Simulation summary

Q: What does DFT-PBEsol give for rock-salt SrTe (space group Fm-3m) (+2% uniaxial strain along [111], other dimensions held)?
A: The calculated band gap is 1.60 eV.
In experiments on unstrained SrTe (Fm-3m), the smallest direct gap is 3.6 eV (optical spectroscopy).